First-principles data

DyLuIr6B4 (dysprosium lutetium iridium boride) [P6/mmm], 1/1 SL; GGA-PBEsol; density of states within about 0.4 eV of the Fermi level: 0.742 states/eV per atom; spin polarisation near the Fermi level: -53.02 %; largest spin moment on one atom: 4.693 μB
InGaS2 (indium gallium sulfide), ultrathin sheet, bilayer, 0° twist, S atop S; PET-OMat-S+D3(BJ) (machine-learned potential); binding energy of the two layers: 0.186 J/m²
SnO2 (tin oxide), ultrathin sheet, bilayer, 0° twist, O atop O; r2SCAN+D3(BJ); ionization potential: 8.68 eV
MgZnSe2 (magnesium zinc selenide) [Pmc2_1], 1/1 SL; PET-OMat-S (machine-learned potential); volume: 25.3 Å³ per atom
paraelectric hexagonal YMnO3 [P63/mmc]; LDA; calculated band gap: 0.00 eV [measured: YMnO3 (P63cm): optical gap 1.35 eV (powder, absorption edge)]
Al2In2As3Sb [C2]; GGA-PBE (remark: doubtful: it includes the strain energy of another functional's geometry); formation energy: -0.30 eV per atom
HfSSe [P3m1]; PBE+D3(BJ); bulk modulus: 38 GPa
intermetallic NiPd [P4/nmm], 2/2 SL; MEAM (force field); bulk modulus: 188 GPa
InTe (indium telluride), ultrathin sheet, bilayer, 0° twist, Te atop In; LDA; calculated band gap: 0.98 eV
TaS2, sheet, two layers, turned 180°, S over S; PBE+D3(BJ); work function: 5.92 eV
cubic perovskite MgAgF3 [Pm-3m]; GGA-PBE (remark: doubtful); hole mass (harmonic mean over directions): 2.574 m_e
intermetallic Y2Ir2MgAl [Pmma], 1/1 SL; GGA-PBE; calculated band gap: 0.00 eV
BiSbTe3, ultrathin sheet, double layer, interlayer rotation 180°, Te over a subsurface Te site; HSE (remark: doubtful); electron affinity: 4.17 eV
SnGeS2Se2 [P3m1], 1 + 1 superlattice; PET-MAD-S 1.6+D3(BJ) (machine-learned potential); formation energy: -0.36 eV per atom
ScAlB2N4 [P3m1], 2 + 2 superlattice; GGA-PBE (remark: doubtful: it includes the strain energy of another functional's geometry); formation energy: -0.98 eV per atom
intermetallic Cu2MnIn [Fm-3m]; GGA-PBEsol; volume: 14.1 Å³ per atom [measured: volume 14.80 Å³/atom (diffraction)]
MgZnSn2O6 (magnesium zinc tin oxide) [Pm], 2/2 SL; SevenNet-0+D3(BJ) (machine-learned potential); volume: 12.0 Å³ per atom
α-ZrSi; GGA-PBEsol (remark: doubtful: the average over energy may be far from the value at the Fermi level itself, and can even change the other way); density of states within about 0.4 eV of the Fermi level: 0.311 states/eV per atom
Ba2ZrTiO6 [P4/mmm], 1 + 1 superlattice; GGA-PBEsol; volume: 13.6 Å³ per atom
Pb2SeS [P4/nmm], 4 + 4 superlattice; GGA-PBE; density: 7.621 g/cm³; mean distance to the nearest neighbour: 3.016 Å; lattice constant a: 4.323 Å; lattice constant c: 24.50 Å; mean distance from S to its 6 nearest neighbours: 3.038 Å; mean distance from Se to its 6 nearest neighbours: 3.080 Å
NbMoS4 (niobium molybdenum sulfide) [Cm]; GFN1-xTB (tight binding) (remark: doubtful: it relaxed to a cell whose proportions differ from the given one's by over 8%); density of states within about 0.4 eV of the Fermi level: 0.633 states/eV per atom
HfSTe, ultrathin sheet, bilayer, one layer rotated by 180°, S directly above Te; PBE+D3(BJ); density of states within about 0.2 eV of the Fermi level: 0.216 states/eV per atom; binding energy of the two layers: 0.280 J/m²
CdCl2 (cadmium chloride), ultrathin sheet; rev-vdW-DF2; ionization potential: 8.13 eV
SnSSe, ultrathin sheet, bilayer, one layer rotated by 180°, S directly above Se; optB86b-vdW (remark: doubtful); ionization potential: 5.80 eV